Computed values

| Formula | Symmetry | System | lab value | Theory | Remark | Result |
|---|---|---|---|---|---|---|
| MgScIrSi | F-43m | - | - | TASK | - | reciprocal of the direction-averaged inverse hole effective mass 0.389 m_0 |
| BaNa2Mg | Fm-3m | - | - | r²SCAN | - | heat of formation 0.07 eV per atom |
| ordered Zr2.5Ti0.5Sn | I4/mmm | shear strain of +3% between the [001] and [110] directions | - | GGA-PBEsol | - | calculated energy gap 0.00 eV |
| SiC | P42/mnm | -0.8% biaxial strain in the (001) plane | unstrained SiC (24-layer polytype, R3m): volume 10.37 Å³/atom (diffraction) | MACE-MPA-0 (machine-learned potential) | - | mean atomic volume 10.9 Å^3/atom |
| Zn2Sb2O7 | C2/m | - | - | r2SCAN+D3(BJ)-ATM | - | CBM effective mass 0.29 m_0 |
| ordered Rb0.5K1.5ZnAsH | Pm | uniaxial strain ε = -1.2% along [001] | - | DFT-LDA | - | mean atomic volume 24.2 Å^3/atom |
| OsTlCl6 | R-3m | - | - | PET-OMat-S (machine-learned potential) | doubtful: it relaxed to a cell whose proportions differ from the given one's by over 8% | mean atomic volume 32.1 Å^3/atom |
| CsRb2P | Fm-3m | lattice fixed to that of CsRb2As | - | HSE12s | - | calculated lowest direct bandgap 1.386 eV |
| MgIr2In | P4/mmm | - | - | GGA-PBEsol | - | single-crystal elastic constant C13 148.6 GPa; single-crystal elastic constant C33 254.3 GPa; single-crystal elastic constant C44 120.6 GPa; directionally averaged bare plasma frequency 6.243 eV; bare in-plane plasma frequency ωp,ab 6.192 eV; ħω_p,c 6.343 eV |
| K2AuBr2Cl2 | Cmmm | -1% biaxial strain in the (001) plane | - | r²SCAN | - | maximum first-shell bond length around potassium 3.395 Å; lattice strain Δd/d0 of the (001) planes 0.582 % |
| Ca3MgC4N8 | R-3m | - | - | r²SCAN | - | lattice thermal conductivity at 300 K, averaged over x, y and z 8.830 W/(m·K); in-plane (⊥ c) lattice thermal conductivity at 300 K 8.561 W/(m·K); lattice thermal conductivity in the c direction at 300 K 9.369 W/(m·K); average lattice thermal conductivity of the isotopically pure crystal at 300 K 8.902 W/(m·K) |
| Ba3AlO4F | I4/mcm | - | - | HSE | - | a 7.220 Å; c 11.52 Å; density ρ 5.775 g cm⁻³; avg. NN distance rNN 2.198 Å |